According to GGA-PBEsol, CaCu₂GaAl in I4̄m2, no. 119 has a bulk modulus B0 of 80 GPa.

At the HSE06 hybrid DFT level, KNaCa₂Br₆ in R3, no. 146 (with the lattice vectors of KNaSr₂Br₆) shows a calculated energy band gap of 5.48 eV.

At the WC level, CaLaCoGa in F-43m (remark: not the ground state) shows a total magnetic moment per atom of 0.25 Bohr magnetons per atom.

At the rSCAN level, LaAlF₆ in Fm3̄m, no. 225 (remark: doubtful: it includes the strain energy of another functional's geometry) shows a ΔEf of -4.10 eV per atom.

According to PBE0, ScGaAlN₃ in I4mm, no. 107 (ε_[001] = +1.6%, uniaxial) has a calculated lowest direct bandgap of 2.760 eV.

According to r2SCAN+rVV10, LaSc₃N₄ in P4̄3m, no. 215 has an average volume per atom of 16.1 Å3/atom.

According to DFT-LDA, MoFe₂ScN in P4/mmm, no. 123 (with the lattice vectors of MoFe₂GaN) has a total magnetic moment per atom of 0.58 Bohr magnetons per atom.

At the GGA-PBEsol level, ferroelectric LiNbO₃ in R3c, no. 161 (under 12 GPa) shows a calculated energy band gap of 3.59 eV. As measured, LiNbO3 (R3c) at ambient pressure has a band gap of 4.0 eV (approximate).

According to MACE-MPA-0 (machine-learned potential), Sc4N2O3 in C2/m has an average volume per atom of 12.5 Å3/atom.

According to HSE12s, CrGeS₂ in R3̄m, no. 166 (remark: not the ground state) has an average volume per atom of 19.8 Å3/atom.

At the r2SCAN+D3(BJ)-ATM level, Na₇SbO₆ in R3, no. 146 shows a calculated lowest direct bandgap of 2.751 eV.

At the BEEF-vdW level, L21 NbCo₂Al ((001) in-plane biaxial strain of +1.6%) shows a DOS near EF (about ±0.2 eV) of 0.272 states/eV per atom, an avg. Fermi velocity vF of 3.523 10⁵ m/s, a spin polarization ratio near the Fermi energy of 94.78 %, a largest local spin magnetic moment μ_spin of 1.053 μ_B, an E_strained − E_unstrained of 5.635 meV per atom and an average in-plane stress (tensile positive) of 4.426 GPa. In experiments on unstrained NbCo2Al (Fm-3m), the ordered moment is 0.67 μB (for Co).